Within PET-OMat-S (machine-learned potential), A15 Nb3Au is found to have an E_form of -0.10 eV atom⁻¹. Within rev-vdW-DF2, Si3C2 [Imm2, No. 44] is found to have a lattice constant a of 2.856 angstrom, a b of 2.885 angstrom, a unit-cell parameter c of 29.86 angstrom, a mass per unit volume of 2.923 g/cm3 and a mean nearest-neighbour (NN) spacing of 1.970 angstrom. Experiment gives unstrained Al2SiO5 (Pnnm) a volume of 10.71 Å³/atom (295 K, diffraction). andalusite (Al2SiO5) (ε_[001] = +4.5%, uniaxial) was studied in rigid-ion Morse (force field), where its cell volume per atom equals 10.6 Å^3/atom. Within DFT-PBE, lead tungsten oxide (PbWO5) [Pc, No. 7] is found to have an E_form of -1.50 eV atom⁻¹. A sheet of ordered W0.5Mo0.5Te2 (-1.5% in-plane uniaxial strain perpendicular to the shortest lattice vector) was studied in Stillinger-Weber (force field), where its strain energy Es equals 2.162 meV atom⁻¹ and its in-plane uniaxial stress (+ tensile, − compressive) equals -1.253 N/m. Within PBEsol+D3(BJ), Li6CSe [P-6m2, No. 187] (at 9 GPa) is found to have an electronic density of states near the Fermi level (within about 0.2 eV) of 0.099 states/eV per atom. Within DFT-r2SCAN, Sn2Ge3S2Te3 [Cm, No. 8] (ε_[010] = -1.6%, uniaxial) is found to have a longest Sn bond length in the first coordination shell of 3.361 angstrom and an average lateral strain of 0.683 %. Within PBE+D3(BJ), ordered HfS1.5Se0.5 [P3m1, No. 156] is found to have a me* of 0.57 m_0. A sheet of SnZnSeTe was studied in rev-vdW-DF2, where its E_form equals -0.24 eV atom⁻¹. Within DFT-PBEsol, 15R-ZnS (at 12 GPa) is found to have a volumetric change of -11.05 %. Al2PSb [P3m1] (-1.5% uniaxial strain along [11-20], other dimensions held) was studied in DFT-r2SCAN, where its calculated VBM–CBM gap equals 0.73 eV. Within DFT-r2SCAN, B1 NaBr (at 3 GPa) is found to have a me* of 0.32 m_0. Measurements on unstrained BaTiO3 (tetragonal, P4mm) find a smallest direct gap of 3.05 eV (single crystal, 298 K, from k^2 extrapolation, optical absorption edge). Within DFT-r2SCAN, tetragonal BaTiO3 [P4mm, No. 99] (+2% (001) biaxial strain) is found to have a calculated Eg (direct) of 2.451 eV. Within WC, ordered HgS0.5Se0.5 [Amm2, No. 38] is found to have an electronic density of states near the Fermi level (within about 0.2 eV) of 0.379 states/eV per atom and a mean magnitude of the group velocity on the Fermi surface of 6.278 10⁵ m/s. Within PET-OMAD-S (machine-learned potential), hafnium tantalum carbide (HfTa3C4) [Pm-3m, No. 221] is found to have an E_form of -0.79 eV atom⁻¹. Within DFT (LDA), Ti5CN4 [R-3m] is found to have an electronic density of states near the Fermi level (within about 0.2 eV) of 0.371 states/eV per atom. Li4MgGeO4 [C2/m, No. 12] was studied in MACE-MPA-0 (machine-learned potential) (remark: without LO-TO splitting), where its highest optical phonon frequency at Γ equals 557 1/cm. bismuth titanium aluminum oxide (Bi2TiAlO6) [P4/mmm, No. 123] was studied in DFT-PBE, where its electronic density of states near the Fermi level (within about 0.2 eV) equals 0.294 states/eV per atom. CrGaS2I2 [Pmm2, No. 25] was studied in DFT (LDA), where its magnetic moment per atom equals 0.50 μ_B/atom. Within DFT-PBE, BaB2SnO6 [R-3, No. 148] is found to have an E_form of -2.37 eV atom⁻¹. Within HSE06@PBE, Ga2Al2SbAs3 [Fmm2, No. 42] (+5.4% shear, axes [001] and [010]) is found to have a calculated Eg (direct) of 1.150 eV. In experiments on SiSe2 (phase not stated), the band gap is 2.4 eV. SiSe2 [P6_3/mmc, No. 194] was studied in PBE+D3(BJ), where its calculated VBM–CBM gap equals 0.00 eV. ordered EuS0.5Te0.5 [P4/mmm, No. 123] was studied in HSEsol, where its maximum spin magnetic moment on a single atom equals 6.917 Bohr magnetons. GaTaCGe [R3m] was studied in DFT-PBEsol, where its calculated VBM–CBM gap equals 0.00 eV. Within MACE-MPA-0 (machine-learned potential), hcp Sc [P6_3/mmc, No. 194] ((10-10) biaxial strain, ε∥ = +2.25%, ε⊥ = 0) is found to have a lowest Γ-point phonon frequency excluding acoustic modes (imaginary reported as negative) of 134.7 1/cm. HfSn3O8 [C222] (-2.25% biaxial strain in the (001) plane, other dimensions held) was studied in mBJ, where its calculated VBM–CBM gap equals 4.81 eV. Experimentally, unstrained KTaO3 (Pm-3m) has a volume of 12.69 Å³/atom (298 K, diffraction). potassium tantalum oxide (KTaO3) [Pm-3m, No. 221] (ε_[111] = -1.5%, uniaxial) was studied in DFT-r2SCAN, where its cell volume per atom equals 12.6 Å^3/atom. Within PBE+D3(BJ), CdPTe3 [C2/m] (+2.4% biaxial strain in the (001) plane) is found to have a longest Cd bond length in the first coordination shell of 3.055 angstrom and an out-of-plane strain normal to (001) of -1.297 %. scandium indium aluminum oxide (ScInAl2O6) [R3, No. 146] (+1% (10-10) biaxial strain) was studied in SevenNet-0 (machine-learned potential), where its cell volume per atom equals 10.4 Å^3/atom. hafnium tungsten oxide (HfWO4) [Pc, No. 7] (ε_[001] = +1%, uniaxial) was studied in DFT-PBEsol, where its cell volume per atom equals 10.9 Å^3/atom. Within DFT-PBE, BaSrZrSnO6 [F-43m, No. 216] is found to have a calculated VBM–CBM gap of 4.20 eV. Within DFT-r2SCAN, NbW3S8 [Pmm2] (remark: doubtful: it includes the strain energy of another functional's geometry) is found to have an E_form of -0.97 eV atom⁻¹.